DFT results

- trigonal GeSi$_2$ [P3m1], -2.4% (11$\bar{2}$0) biaxial strain: DFT (PBEsol) volume per atom 20.1 Å³ per atom
- tetragonal Ge$_3$Si [P$\bar{4}$m2], -1% (100) biaxial strain: DFT (PBEsol) volume per atom 21.8 Å³ per atom
- rhombohedral Ti$_5$CN$_4$ [R$\bar{3}$m], -1% (0001) biaxial strain: DFT (PBEsol) volume per atom 9.3 Å³ per atom
- InGa2Al2As5 [Cm]: revTPSS volume per atom 23.9 Å³ per atom
- tetragonal RuFe$_2$Pt [P4/mmm], uniaxial strain ∥ [110]: +1.6%: DFT (PBEsol) volume per atom 12.8 Å³ per atom
- Al7PAs6 [R3]: r2SCAN+D3(BJ) volume per atom 22.2 Å³ per atom
- SbSn2 [P2]: DFT (PBEsol) volume per atom 27.3 Å³ per atom
- α-Ga2O3 [R-3c], +1% uniaxial strain along [0001]: PET-OMAD-S (machine-learned potential) volume per atom 9.8 Å³ per atom; vs expt.: unstrained Ga2O3 (C2/m): volume = 10.44 Å³/atom (273 K, diffraction)
- Sr2ZrSnO6 [P4/mmm]: SevenNet-l3i5 (machine-learned potential) volume per atom 14.3 Å³ per atom
- WCo2 [Fd-3m]: r2SCAN meta-GGA (remark: doubtful) volume per atom 12.3 Å³ per atom
- orthorhombic germanium disulphide [Ibam], +1.2% (001) biaxial strain: r2SCAN+D3(BJ) volume per atom 26.5 Å³ per atom; vs expt.: unstrained GeS2 (I-42d): volume = 22.88 Å³/atom (diffraction)
- monoclinic La$_2$Y$_2$N$_3$F$_3$ [Pm], uniaxial strain ∥ [001]: -1.6%: SevenNet-0 (machine-learned potential) volume per atom 17.4 Å³ per atom
- orthorhombic Nb$_3$HfO$_8$ [Immm]: DFT (PBEsol) volume per atom 11.9 Å³ per atom
- GeBi2Se2Te2 [Imm2]: SevenNet-l3i5 (machine-learned potential) volume per atom 31.7 Å³ per atom
- Sn [Pm-3m]: PET-OMAD-S (machine-learned potential) volume per atom 27.8 Å³ per atom; vs expt.: Sn (I41/amd): volume = 27.05 Å³/atom (diffraction)
- AlB7N8 [Imm2]: DFT-LDA volume per atom 9.1 Å³ per atom
- trigonal BaHgO$_2$ [P3$_1$21]: DFT (PBE) volume per atom 21.3 Å³ per atom; vs expt.: BaHgO2 (P6322): volume = 20.59 Å³/atom (diffraction)
- MnZn [Pm-3m], +2% biaxial strain in the (110) plane: WC volume per atom 13.1 Å³ per atom; vs expt.: unstrained MnZn (Pm-3m): volume = 14.47 Å³/atom (diffraction)
- monoclinic CdZnO$_2$ [Cm], +0.75% (001) biaxial strain: DFT (PBE) volume per atom 14.7 Å³ per atom
- Si2HfCN2 [P3m1]: SevenNet-l3i5 (machine-learned potential) volume per atom 11.0 Å³ per atom
- orthorhombic germanous oxide [Cmce]: DFT-LDA volume per atom 13.7 Å³ per atom
- YScInN3 [P3m1]: r2SCAN meta-GGA volume per atom 12.9 Å³ per atom
- fluorite-type cobalt disilicide, +2% (001) biaxial strain: PET-OMat-S (machine-learned potential) volume per atom 13.1 Å³ per atom; vs expt.: unstrained CoSi2 (Fm-3m): volume = 12.87 Å³/atom (diffraction)
- orthorhombic Sc$_3$RuIr$_2$P$_3$ [Amm2], +1% (010) biaxial strain: PET-OMAD-S (machine-learned potential) volume per atom 14.9 Å³ per atom
- tetragonal titanium [I4/mmm]: PET-OMat-S (machine-learned potential) volume per atom 17.2 Å³ per atom; vs expt.: Ti (P63/mmc): volume = 17.66 Å³/atom (diffraction)
- tetragonal Li$_2$FeCuO$_4$ [I$\bar{4}$m2]: PET-OMat-S (machine-learned potential) volume per atom 8.9 Å³ per atom
- Pb2HfTiO6 [P4mm]: DFT (PBEsol) volume per atom 13.4 Å³ per atom
- monoclinic Sn$_3$SiO$_8$ [P2/m]: r2SCAN meta-GGA volume per atom 11.0 Å³ per atom
- orthorhombic Ti$_3$WIrCu$_5$ [Amm2], under 6 GPa pressure: DFT-LDA volume per atom 12.7 Å³ per atom
- Bi2TeI [R-3m], -2.4% biaxial strain in the (0001) plane: PBE+D3 volume per atom 37.9 Å³ per atom
- trigonal NbMoSe$_2$Te$_2$ [P3m1]: DFT-LDA volume per atom 22.9 Å³ per atom
- rhombohedral TaZrCN [R3m]: SevenNet-l3i5 (machine-learned potential) volume per atom 11.8 Å³ per atom